HSE06 run on barium gold oxide BaAu₂O₄ [I4₁/a] finished: calculated energy band gap = 3.10 eV
HSE06 run on beryllium cadmium tin phosphide Be₁₅CdSn₁₆P₃₂ [P4̄] finished: calculated energy band gap = 1.67 eV
r2SCAN+rVV10 run on zirconium nickel arsenide ZrNi₃As₂ [C2/m] finished: calculated energy band gap = 0.00 eV
r²SCAN run on Hg₂AgBS₄ [Pmn2₁] finished: calculated energy band gap = 0.99 eV
HSE06 run on copper tantalum sulfide CuTaS₃ [Pnma] finished: calculated energy band gap = 1.13 eV [expt.: optical gap = 1.0 eV (roughly, at an unstated temperature, by diffuse reflectance, on a powder)]
r²SCAN run on Gd2OSe2 [Pnma] finished: calculated energy band gap = 1.98 eV
r2SCANh run on CdAlSbSe [R3m] finished: calculated energy band gap = 1.38 eV
HSE06 run on AgMgGaSe3 [C2221] finished: calculated energy band gap = 2.01 eV
HSE06 run on barium bismuth tantalum oxide Ba₂BiTaO₆ [R3̄] finished: calculated energy band gap = 3.58 eV [expt.: Ba2BiTaO6 (R-3): band gap = 3.2 eV (film, 40 nm, optical absorption)]
evGW0 run on GeSi₇ [P4̄3m] finished: calculated energy band gap = 1.17 eV
HSE06 run on Ca₄GeSiO₈ [F4̄3m] finished: calculated energy band gap = 4.04 eV
HSE06 run on erbium copper sulfide ErCu₃S₃ [R3̄] (remark: 4f levels left out) finished: calculated energy band gap = 2.47 eV